TiRu2MoN4 (No. 164), at 6 GPa | PET-MAD-S 1.6 (machine-learned potential) | volume per atom: 10 Å^3/atom
Pb5MgSe3Te3 (No. 156), -4.5% biaxial strain in the (11-20) plane | HSE06 | unit-cell edge length a: 4.298 Å | c-axis length: 20.76 Å | crystal density: 8.059 g cm⁻³ | mean nearest-neighbor separation: 2.924 Å | shortest Pb–X distance (X in the first shell): 2.944 Å | longest Pb bond length in the first coordination shell: 3.215 Å
C26H8I2F14N2O4 (No. 2) | optB88-vdW (remark: doubtful: it includes the strain energy of another functional's geometry) | formation energy per atom: -0.7 eV/atom
La5Bi4Sb (No. 71) | PBEsol | formation energy per atom: -1.1 eV/atom
Sn2Si5 (R3m) | PET-OMat-S (machine-learned potential) | volume per atom: 24 Å^3/atom
BaLaFe2O5 (No. 123), no spin | MS-B86bl | calculated band gap E_g: 0.0 eV
IrIn2 (No. 70), +3% biaxial strain in the (001) plane, other dimensions held | HSE06 | D(E) averaged from about 0.4 eV below to about 0.4 eV above E_F: 0.428 states/eV per atom | strain energy E_s: 29.93 meV per atom | average in-plane stress (tensile positive): 7.475 GPa
cubic barium silicide | r2SCAN | lowest optical-branch frequency at the BZ center (negative for an imaginary mode): 58.56 cm^-1
stannous selenide (No. 194) | LDA (remark: doubtful: it includes the strain energy of another functional's geometry) | total-energy difference E − E_Pnma: 63.60 meV per atom
InAlO3 (No. 161), -1.5% biaxial strain in the (0001) plane | r2SCAN | strain component in the direction normal to (0001): 1.074 %
NiAs-type PtSn | PBEsol | D(E) averaged from about 0.2 eV below to about 0.2 eV above E_F: 0.364 states/eV per atom | average band velocity magnitude at E_F: 9.809 10⁵ m/s | Hill shear modulus: 47.53 GPa | polycrystalline Young's modulus (Hill): 128.8 GPa | second-order elastic constant C11: 186.9 GPa | second-order elastic constant C12: 137.4 GPa
ikunolite (Bi4S3) | rev-vdW-DF2 | D(E) averaged from about 0.2 eV below to about 0.2 eV above E_F: 0.181 states/eV per atom
C10H6Cl2N2O4 (No. 2), -2% biaxial strain in the (001) plane | rVV10 | volume per atom: 11 Å^3/atom; vs experiment: unstrained C10H6Cl2N2O4 (P-1): volume = 11.90 Å³/atom (150 K, diffraction)
CrCuAl (No. 107) | mBEEF (remark: not the ground state; doubtful) | volume per atom: 12 Å^3/atom
RbCrI3 (No. 12) | MS-B86bl | net magnetization: 0.8 μB/atom
CaIn2Bi (No. 123) | r2SCAN (remark: doubtful) | average band velocity magnitude at E_F: 7.973 10⁵ m/s
Zr2Mo2CrC5 (No. 160), +2% uniaxial strain along [0001] | r2SCAN | calculated band gap E_g: 0.0 eV
inverse Heusler Ti2FeGa, +1.2% uniaxial strain along [111] | PET-OMat-S (machine-learned potential) | strain energy E_s: 0.964 meV per atom | σ (uniaxial, tension positive): 1.835 GPa
Ta4TiFe (C2/m) | PBEsol (remark: without LO-TO splitting) | highest Γ-point phonon frequency: 260 cm^-1
C9H5N (No. 2), -1.5% biaxial strain in the (010) plane | r²SCAN+rVV10 | effective mass of electrons: 1.32 m₀
NaMnSi2O6 (C2/c), spins ferromagnetic | PBEsol | volume per atom: 11 Å^3/atom; vs experiment: NaMnSi2O6 (C2/c): volume = 10.60 Å³/atom (diffraction)
In5GaP6 (No. 156), +2% biaxial strain in the (0001) plane | r2SCAN | strain energy E_s: 8.640 meV per atom | average in-plane stress (tensile positive): 2.788 GPa
EuNi (No. 63), on the lattice of EuPd | r2SCAN | average band velocity magnitude at E_F: 0.539 10⁵ m/s | electron spin polarization in an energy window around E_F: 92.72 % | largest local spin magnetic moment μ_spin: 6.542 μ_B
delta-oxovanadium(V) phosphate, +1% uniaxial strain along [001] | r2SCAN | hole effective mass (harmonic mean over directions): 4.657 m₀ | strain energy E_s: 0.721 meV per atom | σ (uniaxial, tension positive): 1.826 GPa